Computed values

revPBE predicts that 1T-CrTe2 (P-3m1) has a formation energy of -0.2 eV/atom. r²SCANh gives tetragonal Cd3P2 a formation energy of -0.2 eV/atom. Experimentally, Cd3P2 (P42/nmc) has a formation enthalpy of -100.9 kJ/mol, or -0.20909 eV/atom (298 K). vdW-DF2 predicts that tongbaite (Cr3C2) has a formation energy of 0.1 eV/atom. Measurements on Cr3C2 (Pnma) find a formation enthalpy of -0.182 eV/atom (orthorhombic, 298 K). r2SCAN predicts that trigonal ZrLi2F6 has a formation energy of -3.7 eV/atom. BEEF-vdW predicts that orthorhombic NaBF4 has a formation energy of -3.0 eV/atom. In experiments on NaBF4 (Cmcm), the formation enthalpy is -1844.7 kJ/mol (298 K). BLYP predicts that bertrandite (Be4Si2O9H2) has a formation energy of -2.6 eV/atom. HSE06+D3 predicts that SnNb2O6 (C2/c) has a formation energy of -2.4 eV/atom. r²SCAN0 gives PrB6 (#221) a formation energy of -0.6 eV/atom. PET-MAD (a learned potential that was trained on r²SCAN), at its own relaxed structure and not DFT's gives PbPd3 (#221) a formation energy of -0.3 eV/atom. As measured, it has a formation enthalpy of -118.4 kJ/mol, or -0.3068 eV/atom (high-temperature direct synthesis calorimetry). HSE06, corrected for spin-orbit coupling predicts that 1T-SnSe2 (#164) has a formation energy of -0.4 eV/atom. Experiment gives it a formation enthalpy of -124.7 kJ/mol (298 K). PBEsol gives NaH3Se2O6 (P21/c) a formation energy of -1.1 eV/atom. Measurements on it find a formation enthalpy of -1316.6 kJ/mol (single crystal, 298.15 K, solution/reaction calorimetry). optB86b-vdW predicts that Heusler TiRu2Si has a formation energy of -0.9 eV/atom. LDA predicts that alamosite (PbSiO3) has a formation energy of -2.4 eV/atom. Measurements on PbSiO3 (P2/c) find a formation enthalpy of -1144.9 kJ/mol (alamosite, 298.15 K). vdW-DF3-opt2 gives orthorhombic IrV a formation energy of -0.5 eV/atom. BLYP predicts that bowieite (Rh2S3) has a formation energy of -0.4 eV/atom. Experiment gives it a formation enthalpy of -262.47 kJ/mol (298 K). RPA gives MnNi (P4/mmm) (on the r2SCAN structure) (remark: from α-Mn) a formation energy of -0.2 eV/atom. LAK predicts that HoVO4 (I41/amd) has a formation energy of -3.3 eV/atom. LAK predicts that pyrite FeS2 has a formation energy of -0.4 eV/atom. Experiment gives it a formation enthalpy of -177.9 kJ/mol, or -0.6146 eV/atom (298 K). OFR2 gives β-Na2S2 a formation energy of -0.9 eV/atom. Experimentally, Na2S2 (P63/mmc) has a formation enthalpy of -398 kJ/mol (powder, 298.15 K, experimental value quoted from the National Bureau of Standards tables). rev-vdW-DF2 predicts that zircon-type VGdO4 has a formation energy of -3.2 eV/atom. r²SCAN+D3 predicts that schreibersite (Fe3P) has a formation energy of -0.3 eV/atom. When Fe3P (I-4) is measured, the formation enthalpy is -163 kJ/mol (tetragonal). r²SCANh predicts that Ga2SnGeS6 (Fdd2) has a formation energy of -0.6 eV/atom. LAK gives H-form P4O10 a formation energy of -2.1 eV/atom. In the lab, P4O10 (R3c) shows a formation enthalpy of -2.209 eV/atom (hexagonal (H form), 298 K). HSE06 predicts that Fe2LuO4 (#166) has a formation energy of -2.4 eV/atom.